Calculated properties

(NO2)H2F2(HF2) (C2/m, No. 12) was studied in rev-vdW-DF2, where its volume per atom equals 11 Å^3/atom.

Mg5Sb2Br4 (C2, No. 5) was studied in r²SCAN+rVV10, where its volume per atom equals 32 Å^3/atom.

Within DFT-r2SCAN, elpasolite K2NaScF6 (Fm-3m, No. 225) is found to have a volume per atom of 15 Å^3/atom. Measurements on it find a volume of 15.20 Å³/atom (diffraction).

Within DFT-PBEsol, ZrBeP (P4/nmm, No. 129) is found to have a volume per atom of 14 Å^3/atom.